First-principles data

compound & symmetry & system & theory & remark & result & experimental value \\
\hline
SnGeSb2Se2Te3 & Cm & (010) surface, 11.8 Å film & rev-vdW-DF2 & doubtful: it includes the strain energy of another functional's geometry & surface energy 0.3 J/m² & - \\
thortveitite-type indium disilicate & - & - & DFT-PBEsol & - & volume 12 Å³ per atom & volume = 11.89 Å³/atom (300 K, diffraction) \\
L12 AlFe$_3$ & - & - & LAK & - & density of states within about 0.4 eV of the Fermi level 0.430 states/eV per atom; spin polarisation near the Fermi level -34.12 %; largest spin moment on one atom 2.604 μB & AlFe3 (bcc, CsCl superlattice): ordered moment = 2.14 μB (for Fe, Fe II site) \\
Al$_2$As$_3$Ga$_2$Sb & Cm, no. 8 & - & DFT-PBE & - & mean distance from Sb to its 4 nearest neighbours 2.637 Å; mean distance from As to its 4 nearest neighbours 2.509 Å & - \\
N$_2$TaTi$_2$W & P4mm, no. 99 & - & DFT-PBEsol & - & density of states within about 0.4 eV of the Fermi level 0.768 states/eV per atom & - \\
IrPtSi2 & Pmc21 & (010) surface, 18.1 Å film & rev-vdW-DF2 & - & work function 4.9 eV & - \\
MoNiSi & F-43m, no. 216 & (110) facet, 9.9-Å-thick slab & DFT-PBE & - & density of states within about 0.2 eV of the Fermi level 1.077 states/eV per atom; spin polarisation near the Fermi level 44.88 %; largest spin moment on one atom 0.727 μB & - \\
C$_5$Ge$_5$SiSn & Pm, no. 6 & - & PET-OMat-S (machine-learned potential) & - & formation energy 0.7 eV per atom & - \\
NbMoN2 & Imm2 & - & SevenNet-l3i5 (machine-learned potential) & - & shear modulus (Hill average) 122.8 GPa; Young's modulus (Hill average) 322.2 GPa; Poisson's ratio (Hill average) 0.312 & - \\
GeS$_4$Sn & P2/m, no. 10 & ultrathin sheet, 2-layer-thick film & PBE+D3(BJ) & - & cleavage energy 0.3 J/m² & - \\
BiSbSeTe$_2$ & - & V$_{\mathrm{Se}}^{0}$ center in a sheet, periodic cell with 35 atoms & DFT-PBE & - & electron affinity 4.1 eV & - \\
nitratine (sodium nitrate) & R-3c, no. 167 & Hg$_{\mathrm{Na}}$ center, on 1 of 8 sublattice sites & HSE06@PBE & doubtful & calculated widest gap near the Fermi level 2.312 eV & - \\
NiPdPt$_2$Si$_4$ & Pm, no. 6 & - & PET-OMat-S (machine-learned potential) & - & bulk modulus 162 GPa & - \\
HZO & I-4m2, no. 119 & - & DFT-PBEsol & - & shear modulus (Hill average) 42.34 GPa; Young's modulus (Hill average) 118.1 GPa; elastic constant C11 346.6 GPa; elastic constant C12 107.0 GPa; elastic constant C13 144.0 GPa; elastic constant C33 222.9 GPa & - \\
MoSiC2 & P63mc & Ta substituting for Mo, 5.56% Ta & DFT-r2SCAN & doubtful: the cells may differ in a second way, such as a distortion that only some of them made, so their differences needn't come from the stated change & density of states within about 0.4 eV of the Fermi level 0.395 states/eV per atom & - \\
BaIPSr & R3m, no. 160 & (11-20) facet, 9.2-Å-thick slab & DFT-PBEsol & - & ionization potential 3.3 eV & - \\